Simulation summary

- monoclinic Ag4 Al1 In3 Mg2 Sr2 (Cm): HSE calculated energy gap 0.00 eV
- Nb6CN2 (P-31m): GGA-PBEsol aggregate shear-wave velocity VS 3.940 km s⁻¹, elastic Debye temperature θD 551.7 K
- hexagonal Ag2 Au3 In1 (P-6m2): WC V/N 18.0 Å³/atom
- Ag2Cu2TiTe4 (I-42m), -0.75% biaxial strain in the (001) plane: HSE (remark: without LO-TO splitting) highest phonon wavenumber at q = 0 (without LO–TO splitting) 278 cm-1
- tetragonal Al1 Mn1 Os1 (P4/nmm): HSE lowest zone-centre optic mode frequency (negative when imaginary) 126.7 cm-1
- Cd3Zn3S4Se2 (P3m1): GGA-PBEsol (remark: doubtful) static relative permittivity 9.8
- cubic Cu4 Mg1 Sc1 (F-43m): LDA (remark: doubtful: it includes the strain energy of another functional's geometry) formation enthalpy -0.23 eV per atom
- tetragonal Co1 Nb1 Si2 Ti1 (I-4m2), external pressure of 2.5 GPa: r²SCAN V/N 15.0 Å³/atom
- monoclinic Al2 Ga3 Sb5 (C2): r²SCAN average distance from Sb to its 4 nearest neighbors 2.664 Å
- rhombohedral Au1 Br1 Rb2 (R-3m): SevenNet-0+D3(BJ) (machine-learned potential) (remark: doubtful: it relaxed to a cell whose proportions differ from the given one's by over 8%) bulk elastic modulus 14 GPa
- cubic F1 Na3 Te1 (Pm-3m), external pressure of 4 GPa: GW (G0W0 from LDA) calculated energy gap 4.38 eV
- HfSnS2Se2 (C2/m): rVV10 (remark: without LO-TO splitting) highest phonon wavenumber at q = 0 (without LO–TO splitting) 297 cm-1
- ScGaAl2N4 (Cm): GGA-PBEsol formation enthalpy -1.27 eV per atom
- trigonal Al3 As3 In1 Sb1 (P3m1), (10-10) biaxial strain, ε = -3%: HSE (remark: without LO-TO splitting) highest phonon wavenumber at q = 0 (without LO–TO splitting) 395 cm-1
- AgCuTl2S4 (I-4): GGA-PBEsol G_VRH 18.34 GPa, VRH-averaged elastic modulus E 50.09 GPa, stiffness matrix element C11 74.54 GPa, stiffness matrix element C12 55.31 GPa, stiffness matrix element C13 55.44 GPa, stiffness matrix element C33 77.83 GPa
- B-type Y2O3, uniaxial [100] strain of +0.75%: GGA-PBEsol V/N 13.5 Å³/atom; vs observed: unstrained Y2O3 (Ia-3): volume = 14.89 Å³/atom (diffraction)
- Zn2STe (P3m1): HSE unit-cell parameter a 4.095 Å, lattice parameter c 20.11 Å, density 4.955 g/cc, ⟨dNN⟩ 2.442 Å, d_min(S–first shell) 2.336 Å, distance from sulfur to the furthest atom in its first coordination sphere 2.457 Å
- cubic Al1 Co1 Li1 V1 (F-43m), (001) biaxial strain, ε = +1.2%: GGA-PBEsol lowest zone-centre optic mode frequency (negative when imaginary) 232.4 cm-1
- RbLa2TlSe4 (P-6m2): HSE calculated energy gap 2.67 eV
- trigonal Ge2 Mg3 O8 Zn1 (P-3m1): GGA-PBEsol static relative permittivity 10.8
- cubic Mg3 O4 Zn1 (Pm-3m), external pressure of 20 GPa: GGA-PBEsol calculated energy gap 2.74 eV
- tetragonal Al2 As1 P1 (P-4m2), uniaxial [001] strain of +1.2%: optPBE-vdW strain energy per atom 0.786 meV per atom, axial stress under uniaxial loading (tensile positive) 0.979 GPa
- In3GaAlSb5 (Cm), at 4 GPa: r²SCAN V/N 30.4 Å³/atom
- CsKPb2O3 (C2): HSE bulk elastic modulus 18 GPa
- Y2SeSCl2 (Pmm2): HSE06+D3 density 3.531 g/cc, ⟨dNN⟩ 2.688 Å, average distance from S to its 4 nearest neighbors 2.765 Å, average distance from Se to its 4 nearest neighbors 2.802 Å
- hexagonal Cd1 Hg1 O2 (P6_3/mmc): r2SCAN+D3(BJ)-ATM V/N 16.3 Å³/atom; vs observed: Cd1 Hg1 O2 (C2/m): volume = 15.04 Å³/atom (diffraction)
- orthorhombic Cd1 S2 Se1 Zn2 (Cmc2_1): r²SCAN static relative permittivity 9.2
- tetragonal Bi2 Ge1 In4 S1 (I-42m): PET-MAD-S 1.6 (machine-learned potential) (remark: without LO-TO splitting) highest phonon wavenumber at q = 0 (without LO–TO splitting) 213 cm-1
- tetragonal Ga2 Mg1 Te4 (P-42m): LDA calculated minimum direct band gap 0.623 eV
- rhombohedral Mo1 O6 W1 (R3m): AM05 G_VRH 36.63 GPa, VRH-averaged elastic modulus E 101.1 GPa, stiffness matrix element C11 210.7 GPa, stiffness matrix element C12 115.4 GPa, stiffness matrix element C13 101.5 GPa
- rhombohedral As1 Ba3 H3 Mg3 N2 (R3): LAK (remark: doubtful) directional harmonic mean hole mass ⟨1/mh*⟩⁻¹ 1.605 m_0
- orthorhombic Fe6 Hf2 Sn3 Ti1 (Immm): GGA-PBEsol V/N 14.0 Å³/atom